Relaxed structures from a DFT study of W on Sr's site in SrBi2Ta2O9 (Cmc21)

They can include metastable forms and reference structures, such as a clean host or a free molecule. Learned potentials proposed many of the starting structures, and made any amorphous part.

A periodic cell (Bi16O72Sr7Ta16W, charge +2, atomic moments summing to 1.9 μB), relaxed in r2SCAN with forces of up to 0.35 eV/Å left:
112
Lattice="0 0 -11.1166 0 11.1055 -5.5583 12.5713 -2.7764 0" pbc="T T T"
O 10.274 8.349 -15.465
O 1.697 8.354 -15.401
O 6.295 8.4 -15.135
O 8.639 4.535 -14.084
O 0.008 6.677 -14.084
O 3.955 7.303 -14.092
Ta 10.494 4.212 -14.044
Ta 2.099 6.989 -14.045
Sr 0.015 9.747 -14.038
Bi 5.084 3.995 -13.623
Bi 5.026 9.536 -13.554
Bi 7.567 6.769 -13.55
O 10.526 2.602 -12.791
O 2.055 5.386 -12.782
O 10.714 8.28 -12.757
O 10.891 5.476 -12.606
O 1.703 8.257 -12.61
O 1.468 2.577 -12.39
O 6.337 2.708 -12.358
O 6.286 5.492 -12.334
O 6.322 8.264 -12.339
O 8.548 1.034 -11.352
O 8.656 6.647 -11.415
O 3.938 9.417 -11.418
Ta 10.32 1.465 -11.255
O 4.04 3.828 -11.347
Ta 2.265 4.241 -11.255
Ta 10.501 6.933 -11.213
Sr 0.013 6.96 -11.181
Ta 2.097 9.712 -11.21
O 0.013 9.902 -11.181
O 0.004 4.257 -11.1
W 0.003 2.248 -10.886
Bi 7.474 -1.283 -10.837
Bi 5.128 1.517 -10.841
Bi 7.529 4.331 -10.785
Bi 5.082 7.099 -10.77
O 10.394 2.863 -9.989
O 2.183 5.633 -9.981
O 10.42 8.437 -9.959
O 2.304 0.009 -9.893
O 10.82 0.047 -9.872
O 1.764 2.818 -9.877
O 10.817 5.607 -9.833
O 1.779 8.379 -9.833
O 6.288 0.071 -9.582
O 6.325 2.86 -9.579
O 6.295 5.647 -9.572
O 6.299 8.429 -9.567
O 0.005 1.272 -9.118
O 0.008 6.701 -8.598
Ta 10.402 -1.385 -8.454
Ta 2.189 1.394 -8.456
O 8.621 4.546 -8.483
O 3.973 7.303 -8.477
O 8.598 -1.039 -8.431
O 3.989 1.747 -8.436
Ta 10.469 4.196 -8.405
Ta 2.12 6.97 -8.404
Sr 0.011 9.708 -8.404
Sr 0.007 4.232 -8.338
Bi 7.543 1.214 -7.988
Bi 5.059 4.005 -7.984
Bi 7.605 6.73 -7.954
Bi 4.992 9.483 -7.974
O 1.884 -0.042 -7.189
O 10.506 2.658 -7.206
O 2.077 5.439 -7.199
O 10.422 8.149 -7.242
O 10.95 -0.093 -7.08
O 1.636 2.687 -7.083
O 10.925 5.461 -7.041
O 1.665 8.242 -7.043
O 6.261 -0.082 -6.778
O 6.304 2.664 -6.789
O 6.293 5.449 -6.782
O 6.327 8.248 -6.76
O 8.646 0.977 -5.82
O 3.942 3.749 -5.823
O 8.666 6.477 -5.814
O 3.925 9.256 -5.807
Ta 10.48 1.353 -5.659
Ta 2.104 4.129 -5.659
O 0.009 4.38 -5.702
Ta 10.514 6.983 -5.668
Ta 2.095 9.753 -5.667
O 0.003 9.988 -5.68
Sr 0.009 1.356 -5.592
Sr 0.009 6.912 -5.634
Bi 7.512 -1.242 -5.252
Bi 5.05 1.552 -5.262
Bi 7.587 4.36 -5.214
Bi 5.023 7.096 -5.213
O 2.177 0.102 -4.389
O 10.446 2.847 -4.419
O 2.143 5.616 -4.411
O 10.888 5.584 -4.28
O 10.856 0.07 -4.221
O 1.729 2.84 -4.226
O 6.27 0.08 -4.027
O 6.303 2.836 -4.02
O 6.292 5.62 -4.009
O 0.008 1.117 -3.045
Ta 10.519 -1.413 -2.857
Sr 0.009 4.177 -2.906
O 8.705 -0.924 -2.833
Ta 2.069 1.367 -2.85
O 3.876 1.869 -2.822
Bi 7.517 1.196 -2.522
O 2.161 -0.174 -1.672
O 11.115 -0.207 -1.273
O 6.244 -0.076 -1.233

A periodic cell (Bi16O72Sr7Ta16W, charge +2), relaxed in r2SCAN with forces of up to 0.23 eV/Å left:
112
Lattice="0 0 -11.1166 0 11.1055 -5.5583 12.5713 -2.7764 0" pbc="T T T"
O 10.277 8.37 -15.49
O 1.702 8.358 -15.394
O 6.296 8.402 -15.139
O 8.635 4.54 -14.084
O 0.01 6.679 -14.075
O 3.959 7.307 -14.094
Ta 10.488 4.211 -14.046
Ta 2.104 6.987 -14.047
Sr 0.014 9.73 -14.027
Bi 5.079 3.996 -13.622
Bi 5.024 9.539 -13.558
Bi 7.563 6.771 -13.549
O 10.502 2.599 -12.805
O 2.084 5.378 -12.801
O 10.703 8.279 -12.767
O 10.885 5.476 -12.603
O 1.712 8.253 -12.606
O 6.341 2.712 -12.359
O 1.478 2.57 -12.334
O 6.286 5.497 -12.332
O 6.322 8.272 -12.337
O 8.655 6.658 -11.415
O 3.94 9.426 -11.419
O 8.538 1.05 -11.345
Ta 10.316 1.469 -11.272
O 4.053 3.845 -11.334
Ta 2.27 4.246 -11.27
O 0.005 4.252 -11.162
Ta 10.499 6.942 -11.207
Sr 0.012 6.956 -11.182
Ta 2.099 9.719 -11.205
O 0.014 9.906 -11.191
Bi 5.132 1.524 -10.853
Bi 7.473 -1.281 -10.846
W 0.007 2.259 -10.805
Bi 7.524 4.33 -10.786
Bi 5.084 7.097 -10.768
O 10.405 2.864 -9.995
O 2.174 5.637 -9.991
O 10.428 8.447 -9.95
O 2.307 0.033 -9.923
O 10.823 0.062 -9.86
O 1.763 2.836 -9.862
O 10.815 5.612 -9.832
O 1.782 8.386 -9.83
O 6.285 0.073 -9.587
O 6.327 2.862 -9.576
O 6.295 5.648 -9.569
O 6.299 8.429 -9.566
O 0.007 1.193 -9.196
O 0.009 6.706 -8.602
Ta 10.377 -1.386 -8.455
Ta 2.214 1.391 -8.456
O 8.623 4.545 -8.485
O 3.972 7.299 -8.479
O 8.584 -1.042 -8.418
O 4.004 1.745 -8.421
Sr 0.007 4.227 -8.384
Ta 10.472 4.189 -8.408
Ta 2.115 6.963 -8.408
Sr 0.012 9.707 -8.401
Bi 7.534 1.225 -7.991
Bi 5.063 4.013 -7.982
Bi 7.611 6.733 -7.954
Bi 4.981 9.483 -7.981
O 1.896 -0.047 -7.202
O 10.504 2.653 -7.212
O 2.082 5.43 -7.207
O 10.425 8.136 -7.246
O 10.957 -0.103 -7.087
O 1.627 2.674 -7.088
O 10.921 5.453 -7.04
O 1.67 8.232 -7.041
O 6.26 -0.079 -6.775
O 6.301 2.665 -6.784
O 6.295 5.452 -6.782
O 6.325 8.254 -6.761
O 8.652 0.973 -5.828
O 3.935 3.743 -5.829
O 8.667 6.472 -5.813
O 3.925 9.248 -5.81
Ta 10.487 1.349 -5.663
Ta 2.094 4.124 -5.662
O 0.009 4.372 -5.7
Ta 10.519 6.975 -5.672
Ta 2.09 9.746 -5.671
O 0.004 9.938 -5.682
Sr 0.009 1.359 -5.593
Sr 0.009 6.904 -5.637
Bi 7.513 -1.242 -5.251
Bi 5.04 1.551 -5.261
Bi 7.592 4.36 -5.214
Bi 5.018 7.099 -5.208
O 2.171 0.115 -4.385
O 10.448 2.851 -4.426
O 2.141 5.622 -4.423
O 10.884 5.586 -4.275
O 10.856 0.076 -4.21
O 1.729 2.848 -4.213
O 6.272 0.081 -4.026
O 6.297 2.835 -4.019
O 6.292 5.616 -4.008
O 0.008 1.132 -3.047
Sr 0.008 4.173 -2.877
Ta 10.53 -1.407 -2.831
O 8.716 -0.915 -2.809
Ta 2.059 1.371 -2.826
O 3.865 1.877 -2.798
Bi 7.525 1.194 -2.526
O 2.158 -0.19 -1.68
O 11.106 -0.211 -1.219
O 6.239 -0.072 -1.234

A periodic cell (Bi16O72Sr7Ta16W), relaxed in r2SCAN with forces of up to 0.22 eV/Å left:
112
Lattice="0 0 -11.1166 0 11.1055 -5.5583 12.5713 -2.7764 0" pbc="T T T"
O 1.588 8.409 -15.451
O 10.626 8.262 -15.335
O 6.33 8.405 -15.096
O 3.922 7.379 -14.161
O 12.569 3.912 -14.054
O 8.64 4.551 -14.114
Ta 10.489 4.21 -14.047
Ta 2.08 6.979 -14.016
Sr 0.011 9.776 -13.999
Bi 5.052 9.56 -13.578
Bi 4.98 3.969 -13.497
Bi 7.51 6.761 -13.549
O 10.466 2.673 -12.721
O 1.749 2.806 -12.663
O 2.12 5.553 -12.696
O 10.367 8.245 -12.709
O 10.881 5.498 -12.627
O 1.701 8.333 -12.647
O 6.294 2.685 -12.324
O 6.24 5.469 -12.336
O 6.286 8.236 -12.336
W 11.322 -1.782 -11.397
O 8.705 0.926 -11.37
Ta 10.538 1.415 -11.265
O 3.951 3.799 -11.326
O 0.006 4.475 -11.261
O 8.612 6.511 -11.308
O 12.549 7.184 -11.293
O 3.967 9.345 -11.313
Ta 2.086 4.129 -11.217
Ta 10.464 6.887 -11.226
Sr 0.068 6.971 -11.227
Ta 2.126 9.745 -11.237
Bi 7.618 -1.205 -10.793
Bi 7.521 4.367 -10.763
Bi 4.995 7.147 -10.773
Bi 5.042 1.546 -10.733
O 11.001 -0.261 -10.074
O 10.416 8.41 -10.024
O 2.16 0.025 -9.87
O 2.129 5.639 -9.922
O 1.707 8.382 -9.852
O 10.444 2.671 -9.833
O 1.747 2.867 -9.801
O 10.863 5.551 -9.848
O 6.303 0.11 -9.552
O 6.235 5.652 -9.566
O 6.282 8.423 -9.552
O 6.304 2.866 -9.537
O 8.696 -0.964 -8.646
O 8.636 4.537 -8.565
Ta 2.09 1.414 -8.488
O 3.962 1.767 -8.521
O 12.554 3.91 -8.53
O 3.935 7.362 -8.506
Sr 0.034 9.727 -8.465
Ta 10.516 -1.398 -8.362
Sr 0.037 4.161 -8.444
Ta 10.477 4.159 -8.429
Ta 2.096 6.974 -8.449
O 0.016 1.181 -8.322
Bi 7.532 1.237 -7.989
Bi 4.997 3.954 -7.976
Bi 7.467 6.784 -8.015
Bi 5.02 9.572 -7.983
O 10.505 8.062 -7.386
O 2.132 -0.028 -7.13
O 10.848 -0.004 -7.09
O 10.445 2.708 -7.122
O 1.757 2.771 -7.062
O 2.089 5.525 -7.135
O 1.614 8.331 -7.051
O 10.887 5.438 -7.017
O 6.302 -0.108 -6.798
O 6.294 2.69 -6.762
O 6.25 5.459 -6.787
O 6.279 8.25 -6.795
O 12.499 7.603 -5.849
O 8.62 0.985 -5.72
Sr 0.07 1.392 -5.66
O 12.567 1.599 -5.728
O 3.977 3.8 -5.733
Ta 2.119 4.14 -5.665
O 8.551 6.652 -5.732
Sr 0.034 6.865 -5.663
Ta 10.393 6.882 -5.723
O 3.934 9.36 -5.729
Ta 2.113 9.762 -5.679
Ta 10.465 1.387 -5.65
Bi 7.521 -1.195 -5.212
Bi 4.977 1.575 -5.162
Bi 7.481 4.32 -5.209
Bi 5.036 7.127 -5.186
O 2.108 0.076 -4.381
O 10.468 2.82 -4.351
O 2.093 5.628 -4.373
O 10.887 0.034 -4.283
O 1.709 2.823 -4.289
O 10.924 5.57 -4.317
O 6.259 0.09 -3.996
O 6.288 2.862 -3.988
O 6.245 5.635 -3.995
Ta 10.466 -1.412 -2.974
O 0.017 1.117 -2.984
O 3.943 1.78 -3.023
O 8.635 -1 -2.944
Sr 0.042 4.168 -2.885
Ta 2.072 1.407 -2.834
Bi 7.529 1.229 -2.428
O 2.251 -0.097 -1.649
O 11.043 -0.147 -1.466
O 6.276 -0.069 -1.226

A periodic cell (Bi16O72Sr7Ta16W, charge +2, atomic moments summing to 1.9 μB), relaxed in r2SCAN with forces of up to 0.31 eV/Å left:
112
Lattice="0 0 -11.1166 0 11.1055 -5.5583 12.5713 -2.7764 0" pbc="T T T"
O 10.325 8.409 -15.509
O 1.634 8.396 -15.449
O 6.299 8.404 -15.148
O 3.935 7.348 -14.151
O 12.547 3.928 -14.093
O 8.643 4.563 -14.088
Ta 10.477 4.16 -14
Ta 2.093 6.976 -14.034
Sr 0.024 9.735 -13.992
Bi 7.518 6.748 -13.573
Bi 5.013 9.548 -13.595
Bi 4.993 3.967 -13.537
O 10.479 2.595 -12.805
O 2.082 5.524 -12.728
O 1.697 8.319 -12.657
O 10.601 8.273 -12.693
O 1.72 2.753 -12.611
O 10.87 5.481 -12.601
O 6.281 8.251 -12.354
O 6.32 2.702 -12.325
O 6.244 5.483 -12.342
O 8.707 0.936 -11.467
O 3.967 3.836 -11.359
O 8.628 6.606 -11.374
O 3.945 9.408 -11.417
Ta 10.523 1.403 -11.247
O 12.564 1.696 -11.223
Ta 2.117 4.158 -11.225
Ta 10.476 6.88 -11.21
Sr 0.087 6.976 -11.204
O 12.548 7.142 -11.186
Ta 2.107 9.754 -11.242
W 11.739 -1.672 -10.978
Bi 7.495 -1.246 -10.843
Bi 5.067 1.544 -10.802
Bi 7.489 4.324 -10.802
Bi 5.009 7.103 -10.817
O 10.807 -0.052 -9.881
O 2.351 0.027 -9.896
O 10.382 2.784 -9.923
O 2.128 5.667 -9.943
O 1.829 2.898 -9.789
O 10.826 5.56 -9.843
O 10.404 8.343 -9.836
O 1.759 8.406 -9.847
O 6.296 0.096 -9.592
O 6.299 2.862 -9.559
O 6.235 5.645 -9.598
O 6.272 8.397 -9.587
O 12.498 -1.656 -9.044
Ta 2.158 1.421 -8.522
O 12.54 3.944 -8.546
Ta 10.458 4.144 -8.464
Sr 0.04 4.186 -8.476
O 8.627 4.556 -8.5
O 3.95 7.339 -8.47
Sr 0.043 9.735 -8.459
O 8.581 -1.047 -8.404
O 3.982 1.734 -8.432
Ta 2.108 6.982 -8.44
Ta 10.387 -1.352 -8.328
Bi 7.471 6.751 -8.06
Bi 7.509 1.24 -7.981
Bi 4.99 3.968 -7.971
Bi 5.008 9.531 -8.024
O 1.865 -0.003 -7.177
O 10.479 2.704 -7.156
O 2.049 5.498 -7.165
O 10.958 -0.064 -7.055
O 1.613 2.713 -7.096
O 10.906 5.546 -7.061
O 1.612 8.322 -7.046
O 10.601 8.37 -6.979
O 6.259 -0.099 -6.799
O 6.287 2.683 -6.766
O 6.244 5.458 -6.803
O 6.309 8.264 -6.802
O 8.663 0.949 -5.813
O 3.929 3.76 -5.824
O 8.569 6.565 -5.769
O 3.969 9.314 -5.786
O 12.546 1.602 -5.694
Ta 2.085 4.126 -5.688
Ta 10.375 6.794 -5.69
Sr 0.045 6.873 -5.666
Ta 2.166 9.749 -5.668
Sr 0.075 1.358 -5.605
Ta 10.485 1.404 -5.647
O 12.539 7.575 -5.593
Bi 7.469 -1.232 -5.301
Bi 4.979 1.534 -5.159
Bi 7.466 4.274 -5.226
Bi 5.026 7.095 -5.226
O 2.171 0.1 -4.413
O 10.412 2.88 -4.418
O 2.093 5.613 -4.399
O 1.736 2.828 -4.283
O 10.896 5.614 -4.284
O 10.855 0.091 -4.181
O 6.274 0.051 -4.012
O 6.27 2.853 -4.008
O 6.247 5.621 -4.015
O 0.041 1.128 -3.064
O 3.957 1.776 -2.981
Ta 10.517 -1.385 -2.926
Sr 0.09 4.177 -2.852
O 8.707 -0.956 -2.793
Ta 2.088 1.407 -2.832
Bi 7.569 1.179 -2.439
O 2.173 -0.125 -1.658
O 11.173 -0.28 -1.262
O 6.251 -0.074 -1.223

A periodic cell (Bi36O162Sr17Ta36W, charge +4), relaxed in r2SCAN with forces of up to 0.14 eV/Å left:
252
Lattice="12.5713 8.3291 0 12.5713 -8.3291 0 0 0 -16.6749" pbc="T T T"
W 12.572 -6.321 -16.458
Bi 7.546 -1.205 -16.284
Bi 17.599 -1.204 -16.283
Bi 5.076 1.526 -16.345
Bi 20.068 1.525 -16.345
Bi 7.466 4.304 -16.307
Bi 17.68 4.304 -16.308
O 11 -5.571 -15.462
O 14.144 -5.572 -15.463
O 10.417 -2.728 -15.467
O 14.727 -2.727 -15.468
O 10.491 2.888 -15.477
O 14.653 2.889 -15.478
O 2.334 0.047 -15.43
O 22.81 0.047 -15.43
O 10.839 0.069 -15.364
O 14.305 0.07 -15.364
O 10.962 5.72 -15.429
O 14.181 5.72 -15.429
O 6.354 -2.704 -15.079
O 18.79 -2.704 -15.079
O 6.277 0.085 -15.084
O 18.868 0.085 -15.083
O 6.282 2.857 -15.089
O 18.862 2.856 -15.089
O 12.572 -7.099 -14.525
O 12.572 -1.581 -14.098
O 12.572 4.001 -14.066
O 8.653 4.623 -14.148
O 16.491 4.623 -14.147
O 8.62 -1.001 -14.048
O 16.524 -1.002 -14.049
Ta 2.162 1.404 -13.959
Ta 22.983 1.404 -13.958
Sr 12.572 1.46 -13.969
O 3.952 1.825 -14.017
O 21.193 1.826 -14.017
Ta 10.489 4.235 -13.992
Ta 14.656 4.236 -13.992
Sr 12.572 -4.044 -13.879
Ta 10.468 -1.306 -13.936
Ta 14.676 -1.306 -13.936
Sr 12.572 6.99 -13.926
Bi 7.537 -4.297 -13.5
Bi 17.608 -4.296 -13.499
Bi 5.054 -1.543 -13.525
Bi 20.09 -1.543 -13.525
Bi 7.54 1.244 -13.496
Bi 17.604 1.245 -13.495
O 10.5 -2.814 -12.698
O 14.645 -2.815 -12.699
O 1.938 0.006 -12.689
O 23.207 0.006 -12.689
O 10.465 2.786 -12.697
O 14.678 2.785 -12.698
O 10.937 -5.573 -12.648
O 14.207 -5.573 -12.648
O 10.88 -0.001 -12.583
O 14.265 -0.002 -12.583
O 10.875 5.573 -12.607
O 14.269 5.573 -12.607
O 6.306 -2.834 -12.295
O 18.838 -2.834 -12.295
O 6.268 -0.049 -12.296
O 18.877 -0.049 -12.296
O 6.323 2.735 -12.294
O 18.821 2.735 -12.294
O 8.646 -4.541 -11.332
O 16.498 -4.541 -11.332
O 3.939 -1.678 -11.345
O 21.205 -1.678 -11.345
O 8.628 1.061 -11.318
O 16.515 1.061 -11.319
O 12.572 1.674 -11.266
Ta 10.482 -4.141 -11.186
Ta 14.662 -4.141 -11.186
O 12.572 -3.896 -11.241
Ta 2.095 -1.376 -11.171
Ta 23.05 -1.376 -11.171
Ta 10.47 1.435 -11.18
Ta 14.673 1.436 -11.181
Sr 12.572 4.202 -11.179
O 12.572 7.181 -11.2
Sr 12.572 -6.928 -11.108
Sr 12.572 -1.352 -11.133
Bi 7.537 -1.172 -10.727
Bi 17.606 -1.172 -10.727
Bi 5.041 1.597 -10.727
Bi 20.103 1.597 -10.727
Bi 7.529 4.368 -10.723
Bi 17.616 4.368 -10.724
O 10.44 -2.672 -9.918
O 14.704 -2.671 -9.919
O 2.124 0.117 -9.915
O 23.02 0.117 -9.915
O 10.449 2.896 -9.903
O 14.696 2.897 -9.903
O 10.867 -5.473 -9.805
O 14.278 -5.473 -9.805
O 10.849 0.097 -9.801
O 14.295 0.098 -9.801
O 10.841 5.639 -9.798
O 14.304 5.639 -9.798
O 6.3 -2.641 -9.529
O 18.844 -2.641 -9.529
O 6.281 0.136 -9.515
O 18.863 0.136 -9.515
O 6.303 2.913 -9.521
O 18.84 2.913 -9.521
O 12.572 -7.139 -8.474
O 12.572 -1.579 -8.487
O 8.613 -0.969 -8.479
O 16.531 -0.969 -8.479
O 3.958 1.812 -8.504
O 21.186 1.812 -8.504
O 12.572 3.971 -8.482
O 8.62 4.594 -8.473
O 16.524 4.593 -8.473
Ta 10.459 -6.895 -8.408
Ta 14.685 -6.894 -8.408
Sr 12.572 -4.122 -8.371
Ta 10.461 -1.34 -8.397
Ta 14.683 -1.34 -8.397
Sr 12.572 1.427 -8.386
Ta 10.466 4.216 -8.4
Ta 14.679 4.216 -8.4
Sr 12.572 6.989 -8.384
Bi 5.03 -1.545 -7.953
Bi 20.114 -1.545 -7.953
Bi 7.544 1.236 -7.958
Bi 17.6 1.236 -7.957
Bi 7.553 -4.308 -7.949
Bi 17.589 -4.308 -7.949
O 10.473 -2.822 -7.126
O 14.672 -2.823 -7.127
O 2.117 -0.045 -7.13
O 23.027 -0.045 -7.13
O 10.449 2.744 -7.119
O 14.695 2.743 -7.12
O 10.858 -5.58 -7.001
O 14.286 -5.581 -7
O 10.86 -0.01 -7.01
O 14.284 -0.011 -7.009
O 10.886 5.543 -7.01
O 14.259 5.542 -7.009
O 6.303 -2.838 -6.749
O 18.841 -2.839 -6.75
O 6.262 -0.039 -6.727
O 18.883 -0.039 -6.727
O 6.285 2.707 -6.74
O 18.858 2.707 -6.74
O 8.615 -4.532 -5.715
O 16.529 -4.533 -5.715
O 12.572 -3.931 -5.669
O 3.956 -1.773 -5.729
O 21.189 -1.774 -5.729
O 8.627 1.038 -5.688
O 16.517 1.036 -5.688
O 12.572 1.664 -5.69
Sr 12.572 -6.91 -5.628
Ta 10.463 -4.164 -5.613
Ta 14.68 -4.164 -5.613
Ta 2.113 -1.378 -5.641
Sr 12.572 -1.381 -5.642
Ta 23.031 -1.378 -5.641
Ta 10.47 1.437 -5.631
Ta 14.674 1.437 -5.631
Sr 12.572 4.197 -5.582
O 12.572 7.231 -5.645
Bi 7.562 -1.171 -5.2
Bi 17.583 -1.171 -5.2
Bi 5.046 1.582 -5.21
Bi 20.098 1.582 -5.21
Bi 7.539 4.363 -5.202
Bi 17.604 4.363 -5.2
O 10.463 -2.652 -4.375
O 14.681 -2.652 -4.375
O 2.199 0.123 -4.355
O 22.945 0.123 -4.356
O 10.476 2.9 -4.328
O 14.668 2.9 -4.329
O 10.843 -5.437 -4.151
O 14.301 -5.437 -4.151
O 10.884 0.09 -4.225
O 14.26 0.091 -4.225
O 10.858 5.655 -4.222
O 14.286 5.655 -4.222
O 6.328 -2.683 -3.996
O 18.817 -2.684 -3.996
O 6.269 0.084 -3.956
O 18.875 0.084 -3.956
O 6.295 2.869 -3.969
O 18.849 2.869 -3.968
O 12.571 -7.229 -3.074
Sr 12.572 -4.115 -2.877
O 12.572 -1.604 -2.898
Ta 10.477 -1.305 -2.906
Ta 14.667 -1.305 -2.906
O 8.623 -0.992 -2.947
O 16.522 -0.994 -2.948
O 12.572 4.013 -2.886
O 8.622 4.589 -2.928
O 16.522 4.589 -2.929
Sr 12.572 6.955 -2.851
Ta 2.063 1.347 -2.848
Ta 23.082 1.347 -2.848
Sr 12.572 1.469 -2.82
O 3.863 1.878 -2.797
O 21.282 1.879 -2.797
Ta 10.466 4.24 -2.828
Ta 14.678 4.239 -2.829
Bi 7.557 -4.344 -2.456
Bi 17.588 -4.342 -2.457
Bi 5.129 -1.547 -2.471
Bi 20.015 -1.548 -2.471
Bi 7.565 1.242 -2.398
Bi 17.579 1.241 -2.397
O 10.494 -2.933 -1.647
O 14.649 -2.933 -1.648
O 2.23 -0.163 -1.618
O 22.915 -0.163 -1.618
O 10.479 2.742 -1.569
O 14.666 2.741 -1.57
O 10.839 -0.059 -1.445
O 14.306 -0.059 -1.445
O 10.899 5.586 -1.404
O 14.247 5.586 -1.404
O 11.193 -5.813 -1.213
O 13.951 -5.814 -1.213
O 6.361 -2.837 -1.196
O 18.784 -2.838 -1.197
O 6.289 -0.046 -1.183
O 18.856 -0.046 -1.183
O 6.292 2.705 -1.202
O 18.852 2.705 -1.201
O 12.572 -7.992 -0.265
O 8.658 -4.612 -0.199
O 16.486 -4.612 -0.2
O 8.609 1.076 -0.188
O 16.536 1.076 -0.186
O 12.572 1.608 -0.154
Ta 10.416 -4.06 -0.121
Ta 14.728 -4.06 -0.121
O 4.137 -1.747 -0.067
O 21.007 -1.746 -0.068
Ta 2.375 -1.362 -0.065
Ta 22.77 -1.362 -0.064
Ta 10.458 1.412 -0.076
Ta 14.686 1.412 -0.076
Sr 12.572 4.142 -0.066
O 12.572 -4.019 -0.037
Sr 12.572 -1.31 -0.044
